Calculated properties

formula; space group; system; method; remark; calculated energy band gap [eV]; measured
Ruddlesden-Popper Sr2HfO4; -; -; DFT (LDA); -; 3.66; -
Rh2Co; C2/m, No. 12; +0.75% uniaxial deformation along [010]; DFT-PBEsol; -; 0.00; -
Ti2Rh2In; P4/mbm, No. 127; in the Ti2Co2In lattice; DFT (LDA); -; 0.00; -
C5H5NO3; Pnma, No. 62; -; HSE06+D3(BJ); -; 5.12; -
B7As3Sb4; R3, No. 146; -3.6% (0001) biaxial strain; HSEsol; -; 1.10; -
Y2InGa2N5; I4mm; -; optB88-vdW; -; 0.42; -
NiSiS2Se; C2/m; -; OFR2; -; 0.74; -
Al3N2As; Cmc21, No. 36; +1.5% (001) biaxial strain; DFT-HSE06; -; 2.56; -
SrPdAs; P-6m2, No. 187; -; DFT-HSE06; -; 0.00; -
LaPd; Pnma, No. 62; -; rVV10; -; 0.00; -
Rh4NiAg5; P3m1, No. 156; -; DFT-HSE06; -; 0.00; -
CsNpAgS3; Cmcm, No. 63; +3.6% biaxial strain in (001), no Poisson relaxation; DFT-HSE06; doubtful; 1.95; -
Zr8Rh; I4/mmm, No. 139; -; DFT-PBEsol; -; 0.00; -
C2H7N3O2; P-1, No. 2; at 3 gigapascals; HSE06+D3(BJ); -; 5.04; -
N; P-1, No. 2; +0.75% uniaxial deformation along [010]; HSE06+D3(BJ); -; 8.91; N2 (Pa-3): optical gap 8.5 eV (film, 6 K, VUV absorption)
HfZr3Mo2Si4; Amm2, No. 38; +1% (001) biaxial strain; HSE12; -; 0.00; -
HfSe2; P42/nmc, No. 137; -; r2SCAN+rVV10; -; 0.44; HfSe2 (P-3m1): band gap 1.1 eV
PdCoNiAuIn6; Pm, No. 6; +3% (001) biaxial strain; DFT-PBEsol; -; 0.00; -
C2N4O4S3; C2/c, No. 15; -1% (001) biaxial strain; DFT (LDA); -; 1.78; -
CaOF; C2/m, No. 12; +3.6% (001) biaxial strain; B3LYP; -; 6.00; -
Zn2Si2SbPAs2; C2, No. 5; -; DFT-PBEsol; -; 0.71; -
SbNSe; P21/c, No. 14; -1% (001) biaxial strain; HSE06+D3(BJ); -; 1.46; -
Hf4Ni4BiSb3; Amm2, No. 38; -; rVV10; -; 0.00; -
ordered Ge0.875Si0.125; P-4m2, No. 115; -2.4% biaxial strain in (001), no Poisson relaxation; B3LYP; doubtful: the k-mesh, or the interpolation on it, may be too coarse; 1.47; -